* tetragonal rubidium potassium calcium hydride RbKCaH$_{4}$ (space group I4mm, no. 107): HSE06 theoretical direct gap E$_{g}$,dir 4.545 eV
* tetragonal mercury sulfide HgS (space group P4$_{2}$/mnm, no. 136): HSE06 theoretical direct gap E$_{g}$,dir 0.515 eV; vs experiment: HgS (P3121): band gap = 2.1 eV (red form)
* monoclinic HfSn$_{4}$SSe$_{9}$ (space group Cm, no. 8): r2SCAN+D3(BJ) theoretical direct gap E$_{g}$,dir 0.943 eV
* scandium selenide ScSe$_{2}$, film with its surfaces parallel to the (001) planes, approximately 10 Å thick, with S on the outermost Se sites: PBEsol theoretical direct gap E$_{g}$,dir 1.177 eV
* cubic palladium tin sulfide PdSnS (001) surface (space group P2$_{1}$3, no. 198), 9.2 Å slab: HSE06 theoretical direct gap E$_{g}$,dir 0.729 eV
* Sr3SiO (space group Pnma), (100) surface, 3.5 Å film: HSE06 theoretical direct gap E$_{g}$,dir 0.443 eV; vs experiment: Sr3SiO (Pnma): optical gap = 0.84 eV (from a Tauc plot for a direct gap, at room temperature, by diffuse reflectance, on a pressed powder)
* monoclinic Cs$_{2}$Pb$_{2}$STe$_{2}$ (010) surface (space group C2/m, no. 12), 13.1 Å slab: HSE06 theoretical direct gap E$_{g}$,dir 1.476 eV
* Pb7Se6Te (space group C2/m): MVS theoretical direct gap E$_{g}$,dir 0.724 eV
* CdAlSbS (space group R3m): HISS theoretical direct gap E$_{g}$,dir 1.340 eV, hole eff. mass (directional harmonic avg.) 0.245 m₀
* trigonal sodium lithium cobalt hydride Na$_{2}$LiCoH$_{6}$ (11$\bar{2}$0) surface (space group P$\bar{3}$m1, no. 164), 7.5 Å slab: LDA theoretical direct gap E$_{g}$,dir 1.154 eV
* Ag2BrI (space group P63mc): PBE0@PBE theoretical direct gap E$_{g}$,dir 2.885 eV
* monoclinic SrBiO$_{2}$Cl (010) surface (space group P2$_{1}$/m, no. 11), 4.2 Å slab: HSE06 theoretical direct gap E$_{g}$,dir 4.226 eV; vs experiment: bulk SrBiO2Cl (Cmcm): band gap = 3.5 eV (powder)